First-principles data

compound	symmetry	case	method	remark	result	measured
BaMg2P2	P-3m1, #164	(0001) plane strained biaxially by +1.5%	PBEsol	-	direction-averaged hole mass m_h (harmonic mean) 0.351 mₑ; elastic strain energy 3.779 meV/atom; half-trace of the in-plane stress tensor (compression negative) 1.645 GPa	-
LaBrCl2	Pm, #6	-3% axial strain in the [100] direction	PBEsol	-	cell length a 7.276 Å; cell length b 4.408 Å; lattice parameter c 7.565 Å; density ρ 4.486 g/cm3; mean nearest-neighbour (NN) spacing 2.936 Å; shortest La–neighbor distance in the first coordination shell 2.859 Å	-
CaHfPt2	Amm2, #38	-	PET-OMAD-S (machine-learned potential)	-	volume per atom 19.5 Å3/atom	-
Sn2CO2	I-4m2, #119	-	MACE-MPA-0+D3(BJ) (machine-learned potential)	-	volume per atom 14.8 Å3/atom	-
HfTi5C3N3	Cm, #8	(100) plane strained biaxially by +2.4%	PET-MAD-S 1.6 (machine-learned potential)	-	elastic strain energy 20.72 meV/atom; half-trace of the in-plane stress tensor (compression negative) 12.73 GPa	-
HfZr2N3	C2/c, #15	-	PBE	-	D(E) averaged from about 0.4 eV below to about 0.4 eV above E_F 0.309 states/eV per atom	-
TiSiC2	P3m1, #156	-	PBE	doubtful	effective mass of electrons 0.93 mₑ	-
BaCuZrO4	I4mm, #107	-	r2SCAN	doubtful	D(E) averaged from about 0.2 eV below to about 0.2 eV above E_F 0.093 states/eV per atom	-
Sr2TiSnO6	I4/m, #87	(100) plane strained biaxially by -4.5%	GLLB-SC	-	calculated minimum vertical band gap 5.800 eV	-
W2SeTe3	-	isolated sheet	PBE	doubtful	IP 4.63 eV	-
Zr3Ti2O10	I4/mmm, #139	at 3 gigapascals	PBE	doubtful	effective mass of electrons 2.18 mₑ	-
NbMo2CrN4	P2/m	-	SCAN	doubtful	maximum local spin moment 0.000 Bohr magnetons	-
Pb3SnTe4	Cmmm, #65	-	r2SCAN	-	isotropic shear modulus μ (Hill approximation) 27.23 GPa; Hill-averaged Young's modulus 67.31 GPa; ν_H 0.236; polycrystalline longitudinal elastic wave velocity v_l 3.224 km/s; transverse sound velocity v_t of the polycrystalline aggregate 1.896 km/s	-
Al2H3P3O9	P63/m, #176	-	MACE-MPA-0 (machine-learned potential)	-	volume per atom 11.8 Å3/atom	volume 11.26 Å³/atom (291 K, diffraction)
Nb5P6	P63/mcm	-0.75% biaxial strain in the (0001) plane	PBEsol	-	D(E) averaged from about 0.4 eV below to about 0.4 eV above E_F 0.453 states/eV per atom; elastic strain energy 1.447 meV/atom; half-trace of the in-plane stress tensor (compression negative) -1.726 GPa	-
ScZnAlO4	R3m, #160	-	PBEsol	-	cell length a 3.218 Å; lattice parameter c 25.27 Å; density ρ 4.425 g/cm3; mean nearest-neighbour (NN) spacing 1.926 Å; shortest O–neighbor distance in the first coordination shell 1.858 Å; d_max from O to its first coordination shell 2.128 Å	-
ScGa2AlO6	R3	-	MACE-MPA-0+D3(BJ) (machine-learned potential)	-	ΔE_f -2.76 eV per atom	-
Ga4AlP2As3	R3m, #160	(0001) plane strained biaxially by -0.75%	PBE+D4	-	calculated minimum vertical band gap 0.910 eV	-
D023 HfAl3	I4/mmm, #139	(110) plane strained biaxially by +2%	TPSS	-	D(E) averaged from about 0.2 eV below to about 0.2 eV above E_F 0.280 states/eV per atom	-
Sc2TaNbO8	P2, #3	-2.25% strain along the [001] axis, no transverse cell relaxation	r2SCANh	-	calculated minimum vertical band gap 5.193 eV	-
Ag4Br3Cl	Pm-3m, #221	-	PBE	without LO-TO splitting	highest optical phonon frequency at Γ 126 1/cm	-
CrPtO2	C2/m, #12	-	PBE	doubtful: the average over energy may be far from the value at the Fermi level itself, and can even change the other way	D(E) averaged from about 0.4 eV below to about 0.4 eV above E_F 0.169 states/eV per atom	-
CuCo2MnGe2	P-3m1, #164	[1-100]–[0001] shear strain: +4.5%	PBEsol	-	mean nearest-neighbour (NN) spacing 2.401 Å; shortest Co–neighbor distance in the first coordination shell 2.322 Å; d_max from Co to its first coordination shell 2.710 Å	-
TaVO5	C2/m, #12	-	PET-MAD-S 1.6 (machine-learned potential)	-	volume per atom 15.7 Å3/atom	TaVO5 (Pnma): volume 16.19 Å³/atom (diffraction)